First-principles data

Formula & Space group & System & experiment & Method & Remark & Result \\
\hline
monoclinic Sn$_3$Ge$_4$Se$_2$Te$_5$ & Cm & - & - & HSE06 & - & calculated widest gap near the Fermi level 0.303 eV; calculated gap between filled and empty levels 0.303 eV \\
Zr2TiGeO8 & C2/m & - & - & mBEEF & - & calculated widest gap near the Fermi level 2.085 eV; calculated gap between filled and empty levels 2.085 eV \\
orthorhombic WMo$_3$Se$_6$Te$_2$ & Pmm2 & - & - & HSE06+D3(BJ) & - & calculated widest gap near the Fermi level 1.102 eV; calculated gap between filled and empty levels 1.102 eV \\
hexagonal In$_2$AlAs$_3$ & P6$_3$mc & Cd atom occupying an In lattice site (Cd$_{In}$) (site 1 of 2), sublattice concentration 1/16 & - & HSE06 & doubtful & calculated widest gap near the Fermi level 0.852 eV; net spin moment of the cell 0.000 μB; largest spin moment on one atom 0.000 μB \\
monoclinic Y$_3$Sc$_5$N$_8$ & Pm & - & - & HSE06 & - & calculated widest gap near the Fermi level 0.931 eV; calculated gap between filled and empty levels 0.931 eV \\
CsGaSe2 & C2/c & neutral Cs vacancy, 32-atom cell & - & PBEsol0 & doubtful: the k-mesh, or the interpolation on it, may be too coarse & calculated widest gap near the Fermi level 3.228 eV \\
rhombohedral Sr$_2$TlInI$_6$ & R3 & - & - & r²SCAN & - & calculated widest gap near the Fermi level 3.596 eV; calculated gap between filled and empty levels 3.596 eV \\
tetragonal MgPb$_2$S$_2$Se & I4/mmm & - & - & HSE06 & - & calculated widest gap near the Fermi level 1.594 eV; calculated gap between filled and empty levels 1.594 eV \\
monoclinic SrAgCrSe$_3$ & P2$_1$/m & - & - & GGA-PBEsol & - & calculated widest gap near the Fermi level 0.294 eV; calculated gap between filled and empty levels 0.294 eV \\
Sr3Sn2O7 & Cmcm & Ag substituting for Sn, 1 in 8 & - & GGA-PBEsol & - & calculated widest gap near the Fermi level 1.378 eV; calculated gap between filled and empty levels 0.072 eV \\
orthorhombic BaS$_3$ & Aea2 & - & BaS3 (P-421m): band gap = 2.51 eV (nanostructure, diffuse reflectance) & B3PW91 & - & calculated widest gap near the Fermi level 2.617 eV; calculated gap between filled and empty levels 2.617 eV \\
cubic FrK$_2$As & Fm$\bar{3}$m & Se atom occupying an As lattice site (Se$_{As}$), sublattice concentration 1/8 & - & MS1 & - & calculated widest gap near the Fermi level 0.949 eV; calculated gap between filled and empty levels 0.000 eV \\
monoclinic ScTaS$_4$ & P2/m & Bi atom occupying a S lattice site (Bi$_{S}$) (next to 2 Sc and 1 Ta), sublattice concentration 1/16 & - & HSE06+D3(BJ) & - & calculated widest gap near the Fermi level 0.383 eV; calculated gap between filled and empty levels 0.000 eV \\
trigonal MgZn$_2$S$_3$ & P31m & neutral S vacancy (V$_{S}$) (next to 1 Mg and 3 Zn), 36-site supercell & - & DD-RSH-CAM & - & calculated widest gap near the Fermi level 3.576 eV; calculated gap between filled and empty levels 3.576 eV \\
chalcopyrite ZnSnP2 & I-42d & In substituting for Zn, 25% In & undoped ZnSnP2 (I-42d): band gap = 1.66 eV (298 K, direct) & r²SCAN+rVV10+SOC & - & calculated widest gap near the Fermi level 0.925 eV; calculated gap between filled and empty levels 0.000 eV \\
tetragonal Zr$_2$N$_2$O & I4/mmm & - & - & HSE06 & - & calculated widest gap near the Fermi level 2.710 eV; calculated gap between filled and empty levels 2.710 eV \\
tetragonal K$_2$HgSiTe$_4$ & I$\bar{4}$2m & - & - & HSE06 & - & calculated widest gap near the Fermi level 1.576 eV; calculated gap between filled and empty levels 1.576 eV \\
monoclinic In$_3$Ga$_2$P$_2$Sb$_3$ & C2 & Zn atom occupying a Ga lattice site (Zn$_{Ga}$), sublattice concentration 1/6 & - & r²SCAN & - & calculated widest gap near the Fermi level 0.526 eV; calculated gap between filled and empty levels 0.000 eV \\
wurtz-stannite Cu$_2$HgSiSe$_4$ & - & Tl atom occupying a Hg lattice site (Tl$_{Hg}$), sublattice concentration 1/4 & - & HSE06 & - & calculated widest gap near the Fermi level 0.677 eV; calculated gap between filled and empty levels 0.000 eV \\
ilmenite-type ZnSnO$_3$ & R$\bar{3}$ & - & optical gap = 3.7 eV (at an unstated temperature, by optical absorption) & GGA-PBEsol & - & calculated widest gap near the Fermi level 1.437 eV; calculated gap between filled and empty levels 1.437 eV \\
Sr2VPO7 & Cm & La substituting for Sr, 1 in 6 & - & HSE06 & - & calculated widest gap near the Fermi level 2.566 eV; calculated gap between filled and empty levels 2.336 eV; net spin moment of the cell 1 μB; largest spin moment on one atom 0.760 μB \\
CdSnP$_2$ chalcopyrite & - & - & band gap = 1.17 eV (chalcopyrite) & LDA & - & calculated widest gap near the Fermi level 0.226 eV; calculated gap between filled and empty levels 0.226 eV \\
triclinic SrGe$_2$O$_5$ & P$\bar{1}$ & Al atom occupying a Ge lattice site (Al$_{Ge}$) (site 1 of 3), sublattice concentration 1/8 & - & r²SCAN50 & - & calculated widest gap near the Fermi level 4.435 eV; calculated gap between filled and empty levels 1.943 eV; net spin moment of the cell 1 μB; largest spin moment on one atom 0.416 μB \\
SrInP & P3m1 & neutral In vacancy, 27-atom cell & - & AM05 & - & calculated widest gap near the Fermi level 0.636 eV; calculated gap between filled and empty levels 0.000 eV \\